Computed values

Crystal  Symmetry  Case  Theory  Volume [Å³/atom]  experiment
Nb5Ti  Cmmm  P = 10 GPa  DFT (PBEsol)  16.4  -
ZnIr2Ge  P4/mmm  -  r²SCAN+SOC  13.9  -
Ru3Ni  Pmm2  -  r²SCAN+rVV10  12.7  -
SnSiGe5C  Cm  -  DFT (PBEsol)  20.4  -
ordered MgAs0.5P3.5  P1  +2% isotropic strain within the (001) plane  PBEsol0+SOC  20.2  -
Co2FeGa  P4/mmm  -  hybrid DFT (HSE06)  12.1  Co2FeGa (Fm-3m): volume = 11.80 Å³/atom (diffraction)
PdTa  P4/nmm  +1.6% [100] uniaxial strain  DFT (r2SCAN)  16.4  -
Hf2WS5Te  P3m1  -  rVV10  22.0  -